compound & space group & system & functional & remark & highest phonon wavenumber at q = 0 (without LO–TO splitting) [1/cm] & expt. \\
\hline
triclinic MgBiSbF12 & P1 & +3% biaxial strain in the (001) plane, other dimensions held & r²SCAN+D3(BJ) & without LO-TO splitting & 691 & - \\
rhombohedral Sn2ZrSe6 & R-3 & -2.4% biaxial strain in the (0001) plane & rVV10 & without LO-TO splitting & 233 & - \\
monoclinic NaHClBr & Cm & +0.75% biaxial strain in the (100) plane & GGA-PBEsol & doubtful: two programs disagree under PBEsol; without LO-TO splitting & 1193 & - \\
orthorhombic mercury monoxide & - & -2% biaxial strain in the (001) plane & rVV10 & without LO-TO splitting & 526 & - \\
hexagonal Zn2SbTe & P-6m2 & - & MACE-MPA-0 (machine-learned potential) & without LO-TO splitting & 123 & - \\
monoclinic TlSbF4 & C2 & on the lattice of TlAsF4 & r²SCAN & without LO-TO splitting & 512 & - \\
Cs4BaSr3Bi4 & I-42m & +1.6% biaxial strain in the (001) plane & PET-OMat-S (machine-learned potential) & without LO-TO splitting & 122 & - \\
hexagonal W3Te4 & P63/m & +1.5% uniaxial strain along [1-100] & PET-OMat-S (machine-learned potential) & without LO-TO splitting & 200 & - \\
hexagonal Cs2Ag2SeTe & P-6m2 & - & GGA-PBEsol & without LO-TO splitting & 162 & - \\
β-elemental tin & - & -2% biaxial strain in the (110) plane & r²SCAN & without LO-TO splitting & 131 & unstrained Sn (beta-Sn, body-centred tetragonal, I41/amd): highest zone-centre phonon = 125.1 cm⁻¹ (300 K, Raman scattering) \\
tetragonal NbNi6Sn & P4/mmm & - & GGA-PBEsol & without LO-TO splitting & 271 & - \\
trigonal HfNb3Ga2N2 & P3m1 & - & SevenNet-0 (machine-learned potential) & without LO-TO splitting & 549 & - \\